compound & space group & system & functional & remark & result & observed \\
\hline
xenotime TbPO$_4$ & - & - & r2SCANh & - & formation energy -3.34 eV atom⁻¹ & formation enthalpy -1969 kJ/mol (powder, 298.15 K, oxide-melt solution calorimetry) \\
MnSiO$_3$ clinopyroxene & - & - & revPBE+D3 & D3 may have made this false; in its own antiferromagnetic order & total magnetic moment per atom 0.00 Bohr magnetons per atom & - \\
monoclinic Ba$_6$SbB$_3$S$_{12}$ & P2$_1$/c & structure from r2SCAN with the rVV10 vdW correction & TASK & - & calculated E$_g$^dir 3.45 eV & - \\
cotunnite-type PbBr2 & Pnma & - & revTPSS & - & calculated E$_g$^dir 3.41 eV & band gap 4.1 eV (8 K, two-photon excitation spectroscopy) \\
monoclinic AlVTe$_2$O$_8$ & P2$_1$/c & - & revPBE+D3 & - & formation energy -1.74 eV atom⁻¹ & - \\
antifluorite K$_2$Se & Fm$\bar{3}$m & - & AM05 & - & calculated E$_g$^dir 2.37 eV & - \\
rock-salt EuTe & - & - & rev-vdW-DF2 & - & elastic modulus C$_{33}$ 104 GPa; elastic modulus C$_{44}$ 15.6 GPa; elastic modulus C$_{66}$ 15.6 GPa & C44 16.3 GPa (single crystal, 77.6 K, ultrasonic velocities) \\
β-GaS & P63/mmc & - & vdW-DF2 & - & K$_0$ 28 GPa & bulk modulus 37 GPa \\
CsBi4Te6 & C2/m & - & r²SCAN & - & lattice constant a 52.593 Å; cell length b 4.432 Å; unit-cell parameter c 14.715 Å & a = 51.92, b = 4.402, c = 14.512 Å (single crystal, 293 K, single-crystal X-ray diffraction, on the paper's own axes) \\
cubic CsOs$_2$O$_6$ (cesium osmium oxide) & Fd$\bar{3}$m & - & r²SCAN & - & volume 14.6 Å³ per atom & - \\
Bi2ZnB2O7 & Pba2, orthorhombic & - & LAK & - & isotropic shear modulus 50.0 GPa; E$_{iso}$ 129 GPa; Poisson's ratio (polycrystalline average) 0.290; elastic modulus C$_{11}$ 177 GPa; elastic modulus C$_{12}$ 64.9 GPa; elastic modulus C$_{13}$ 72.7 GPa & - \\
rock-salt KBr & Fm-3m & - & PBE & - & static k value 5.7 & static permittivity 4.78 (NaCl structure) \\